First-principles data

ordered Hf₀.₈Ti₀.₂C in No. 87, (100) face, 7.2 Å thick layer by r2SCAN meta-GGA -> ⟨dNN⟩ 2.156 Å, slab thickness between the outermost nuclei 6.535 Å, minimum interatomic distance 2.046 Å
FePtNi2 in I4/mmm, (100) surface, 7.3 Å film by DFT (PBEsol) -> electronic DOS in a window of about ±0.2 eV centered on the Fermi energy 1.076 states/eV per atom, spin polarization ratio near the Fermi energy -62.09 %, highest spin moment of any atom 3.127 μ_B
NaLi₂MoO₃F₃ in No. 146 by RPA@r2SCAN (remark: doubtful: it includes the strain energy of another functional's geometry) -> mixing energy relative to Na₃MoO₃F₃ and Li₃MoO₃F₃ in the R3 structure 6.420 meV atom⁻¹
Cs₂CuAuCl₂Br₄ in No. 139, (100) face, 3.7 Å thick layer by HSEsol -> computed direct band gap 1.532 eV
Sr₂SiS₄ in No. 11, Bi atom occupying a S lattice site (BiS) (site 2 of 3), substituted fraction x = 1/16 by LAK -> net spin magnetization integrated over the cell 1 μ_B, highest spin moment of any atom 0.360 μ_B
Ca₄N₂ClI in No. 166 by PET-OMAD-S (machine-learned potential) -> Hill-averaged shear modulus GH 40.59 GPa, Hill Young's modulus EH 98.32 GPa, C11 123.4 GPa, C12 32.62 GPa, C13 26.19 GPa, C33 98.12 GPa
LaIrAl₃ in No. 107, Zr atom occupying a La lattice site (ZrLa), substituted fraction x = 1/5 by OFR2 (remark: doubtful: it includes the strain energy of another functional's geometry) -> substitution energy 1.11 eV
Na₂NiSe₂ in No. 36 by HSE06 hybrid DFT -> computed band gap 1.95 eV
Bi₄Sb₂S₂Te₇ in No. 1, free-standing 2D crystal, layer number N = 1 by rVV10 (remark: doubtful) -> CBM depth below vacuum 4.82 eV
TiAuAl in No. 216 by r2SCAN meta-GGA -> bulk elastic modulus 131 GPa
Al₈PAs₃Sb₄ in No. 6, Sn atom occupying an Al lattice site (SnAl) (site 7 of 8), substituted fraction x = 1/16 by HSE06 hybrid DFT -> computed largest gap near EF 0.400 eV, computed gap between the highest occupied and lowest unoccupied levels 0.000 eV
KMnCl3 in P4/mbm, (100) surface, 6.9 Å film by BLYP (remark: not the ground state) -> highest spin moment of any atom 4.601 μ_B
CsYZnSe₃ in No. 63, Bi atom occupying a Se lattice site (BiSe) (4-fold site), substituted fraction x = 1/18 by PET-OMat-S (machine-learned potential) -> substitution energy 3.00 eV
Ti₆CoCu₅ in No. 35 by DFT (PBEsol) -> V/N 13.6 Å^3/atom
Y3Al2 in P4/mbm, neutral Al vacancy, 30-atom cell, Y-rich by BEEF-vdW (remark: doubtful: it includes the strain energy of another functional's geometry) -> energy of formation 0.91 eV
HfTi2Te6 in P-31m, sheet, 2 layers by HISS -> electronic DOS in a window of about ±0.2 eV centered on the Fermi energy 0.207 states/eV per atom
wurtzite-derived Mg₂PN₃, Co atom occupying a Mg lattice site (CoMg), substituted fraction x = 1/12 by HLE17 -> computed largest gap near EF 2.063 eV, computed gap between the highest occupied and lowest unoccupied levels 2.063 eV [lab value: undoped Mg2PN3 (Cmc21): band gap = 5.0 eV (powder, diffuse reflectance)]
ZrSc7Pt4Zn2 in R-3m, far pair by HSE06 hybrid DFT -> electronic DOS in a window of about ±0.4 eV centered on the Fermi energy 0.493 states/eV per atom
MgRhSb in F-43m by r2SCAN meta-GGA -> cell length a 6.202 Å, mass density 6.933 g cm⁻³, ⟨dNN⟩ 2.685 Å, minimum interatomic distance 2.685 Å
Nb₈In in No. 139, (100) face, 19.7 Å thick layer by HSEsol -> WF 3.91 eV
CoPt₃ in No. 139, (100) face, 7.6 Å thick layer by DFT (PBEsol) -> surface energy per unit area 2.39 J/m^2
ordered In₀.₇₅Al₀.₂₅Sb in No. 2, neutral Sb monovacancy (VSb) (next to 2 Al and 4 In), 32-atom cell, chemical potentials of the pure elements by PET-MAD-S 1.6 (machine-learned potential) -> energy of formation 0.39 eV
YO₂ in No. 12 by r2SCAN meta-GGA -> V/N 12.9 Å^3/atom [lab value: YO2 (P21/c): volume = 17.16 Å³/atom (diffraction)]
Cr2GaC in R-3m, (11-20) surface, 7.1 Å film by HSE12 -> net magnetic moment μ 1.34 μ_B/atom